Simulation summary

Formula  Symmetry  Case  Functional  Result  experiment
hexagonal AuS  #186  -  DFT-PBEsol  lattice constant a 3.838 Å; lattice constant c 6.786 Å; density 8.784 g/cm³; mean distance to the nearest neighbour 2.364 Å; shortest distance between two atoms 2.364 Å  -
LaCoO3  R-3c  Ni substituting for Co, 1 in 8  DFT-PBEsol  lattice constant a 5.407 Å; lattice constant c 12.91 Å; mean distance from the doped site to its 6 nearest neighbours 1.945 Å; change in volume per atom 0.898 %  -
trigonal ordered In$_{0.5}$Ga$_{0.5}$As  #156  -  DFT-PBE  lattice constant a 4.208 Å; lattice constant c 6.951 Å; density 5.209 g/cm³; mean distance to the nearest neighbour 2.541 Å; shortest distance between two atoms 2.494 Å  -
hexagonal Zr$_{2}$Fe$_{3}$Ga  #194  Sn$_{Ga}$, 1 in 6  DFT-PBEsol  lattice constant a 4.973 Å; lattice constant c 8.100 Å; mean distance from the doped site to its 6 nearest neighbours 2.583 Å; change in volume per atom 1.484 %  -
monoclinic SnPtS$_{2}$Se$_{2}$  #6  -  r2SCAN+D3(BJ)  lattice constant a 5.675 Å; lattice constant b 3.694 Å; lattice constant c 6.359 Å  -
orthorhombic TiSi  #65  vanadium-on-titanium substitution, under +1.2% of biaxial strain in the (100) plane, 1 in 16  DFT-PBEsol  lattice constant a 3.547 Å; lattice constant b 4.176 Å; lattice constant c 3.831 Å; mean distance from the doped site to its 12 nearest neighbours 2.696 Å; change in volume per atom -0.657 %  -
orthorhombic Ta$_{2}$NbGe$_{6}$  #21  -  DFT-PBEsol  lattice constant a 4.937 Å; lattice constant b 8.551 Å; lattice constant c 6.753 Å  -
SnGe3O8  P2  -  DFT-PBEsol  lattice constant a 4.444 Å; lattice constant b 5.444 Å; lattice constant c 4.911 Å; density 6.495 g/cm³; mean distance to the nearest neighbour 1.886 Å; β of the conventional cell 91.37 °  -
monoclinic ordered PbS$_{0.2}$Se$_{0.4}$Te$_{0.4}$  #8  As$_{Te}$ (site 1 of 2), 1 in 6  DFT-PBEsol  lattice constant a 7.587 Å; lattice constant b 4.347 Å; lattice constant c 17.86 Å; mean distance from the doped site to its 6 nearest neighbours 2.974 Å; change in volume per atom -1.847 %  -
orthorhombic ordered Sn$_{0.25}$Ge$_{0.25}$Si$_{0.5}$O$_{2}$  #65  -  DFT-PBEsol  lattice constant a 6.146 Å; lattice constant b 6.300 Å; lattice constant c 5.754 Å  -
double perovskite Ba$_{2}$ScNbO$_{6}$  -  -  DFT (LDA)  lattice constant a 8.146 Å  a = 8.234 Å (X-ray powder diffraction)
HgMg2Se3  Imm2  -  DFT-PBEsol  lattice constant a 4.271 Å; lattice constant b 12.72 Å; lattice constant c 5.972 Å; density 4.977 g/cm³; mean distance to the nearest neighbour 2.584 Å; mean distance from Mg to its 4 nearest neighbours 2.570 Å  -
Al4GeO8  C2/m  -  DFT (r2SCAN)  lattice constant a 11.71 Å; lattice constant b 2.913 Å; lattice constant c 9.145 Å; density 3.990 g/cm³; mean distance to the nearest neighbour 1.794 Å; β of the conventional cell 124.6 °  Al4GeO8 (phase not stated): density = 3.63 g/cm³
TaNb3P4  Pmm2  under -1.2% of biaxial strain in the (010) plane ({100} on the underlying tetragonal axes)  DFT-PBEsol  lattice constant a 3.274 Å; lattice constant b 3.355 Å; lattice constant c 11.14 Å  -
trigonal FeCoNi  #156  Zn$_{Co}$, 25% Zn  DFT-PBEsol  lattice constant a 2.476 Å; lattice constant c 6.107 Å; mean distance from the doped site to its 12 nearest neighbours 2.492 Å; change in volume per atom 1.851 %  -
cubic RhAl$_{3}$  #221  -  DFT-PBEsol  lattice constant a 3.841 Å  -
Mg3NiF8  P2/m  O substituting for F (site 2 of 4), 12.5% O  DFT-PBEsol  lattice constant a 4.635 Å; lattice constant b 3.068 Å; lattice constant c 9.319 Å; mean distance from the doped site to its 3 nearest neighbours 2.012 Å; change in volume per atom 1.190 %  -
SnPtS$_{4}$  -  2D form  DFT (LDA)  lattice constant a 3.573 Å; lattice constant b 6.173 Å; mean distance to the nearest neighbour 2.401 Å; height between the outermost atoms 2.788 Å; mean distance from S to its 3 nearest neighbours 2.461 Å  -
cubic LiIn$_{3}$  #221  Ge$_{In}$, 1 in 24  DFT (r2SCAN)  lattice constant a 4.495 Å; mean distance from the doped site to its 12 nearest neighbours 3.121 Å; change in volume per atom -1.076 %  -
hexagonal Ge$_{3}$Hf$_{3}$N$_{8}$  #174  -  DFT-PBE  lattice constant a 8.581 Å; lattice constant c 3.280 Å  -
rutile MoO2  P42/mnm  Ta substituting for Mo, 1 in 8  DFT-PBE  lattice constant a 4.704 Å; lattice constant c 3.185 Å; mean distance from the doped site to its 6 nearest neighbours 2.011 Å; change in volume per atom 0.964 %  -
cubic Nb$_{3}$Sn  #221  -  DFT-PBEsol  lattice constant a 4.170 Å; density 9.102 g/cm³; mean distance to the nearest neighbour 2.949 Å; shortest distance between two atoms 2.949 Å  Nb3Sn (Cr3Si type, Pm-3n): density = 8.92 g/cm³ (from X-ray cell, X-ray density)
cubic Co$_{4}$Al$_{3}$Fe  #229  Cr$_{Fe}$, 1 in 4  DFT-PBE  lattice constant a 5.700 Å; mean distance from the doped site to its 8 nearest neighbours 2.476 Å; change in volume per atom 0.042 %  -
rhombohedral PtNi$_{3}$Si$_{4}$  #146  -  DFT (r2SCAN)  lattice constant a 6.496 Å; lattice constant c 7.901 Å  -
orthorhombic SrCu$_{2}$O$_{2}$  #70  Ba$_{Sr}$, 1 in 6  DFT-PBE  lattice constant a 7.923 Å; lattice constant b 7.913 Å; lattice constant c 9.890 Å; mean distance from the doped site to its 6 nearest neighbours 2.813 Å; change in volume per atom 1.942 %  -
monoclinic ordered Ge$_{0.75}$Si$_{0.25}$O$_{2}$  #10  F$_{O}$ (site 2 of 4), 12.5% F  DFT (r2SCAN)  lattice constant a 4.502 Å; lattice constant b 2.827 Å; lattice constant c 9.144 Å; mean distance from the doped site to its 3 nearest neighbours 2.204 Å; change in volume per atom 8.156 %  -
monoclinic ordered Ga$_{0.5}$Al$_{0.5}$N  #6  -  DFT-PBEsol  lattice constant a 7.455 Å; lattice constant b 3.147 Å; lattice constant c 7.457 Å  -
Cu2Sb-type MnAlGe  P4/nmm  -  DFT-PBEsol  lattice constant a 3.860 Å; lattice constant c 5.829 Å; density 5.912 g/cm³; mean distance to the nearest neighbour 2.511 Å; shortest distance between two atoms 2.504 Å  a = 3.91, c = 5.943 Å (tetragonal, X-ray diffraction), density = 5.65 g/cm³ (tetragonal)
monoclinic ordered Hf$_{0.5}$Zr$_{0.5}$O$_{2}$  #7  -  DFT (r2SCAN)  lattice constant a 5.043 Å; lattice constant b 5.253 Å; lattice constant c 5.069 Å; density 8.254 g/cm³; mean distance to the nearest neighbour 2.061 Å; β of the conventional cell 90.43 °  -
2H-SiC  #186  P$_{Si}$, 4.17% P  DFT-PBE  lattice constant a 3.085 Å; lattice constant c 5.072 Å; mean distance from the doped site to its 4 nearest neighbours 1.832 Å; change in volume per atom -0.493 %  -
Ga$_{3}$Te$_{2}$Se  -  Bi$_{Te}$ (site 4 of 4) in a sheet, 1 in 12  DFT-PBEsol  lattice constant a 3.900 Å; lattice constant b 23.15 Å; height between the outermost atoms 5.539 Å; mean distance from the doped site to its 3 nearest neighbours 2.760 Å; change in area per atom -1.028 %  -
tetragonal WMoCuAl$_{5}$  #123  Mn$_{W}$, 1 in 4  DFT-PBE  lattice constant a 3.772 Å; lattice constant c 8.228 Å; mean distance from the doped site to its 12 nearest neighbours 2.663 Å; change in volume per atom -0.793 %  -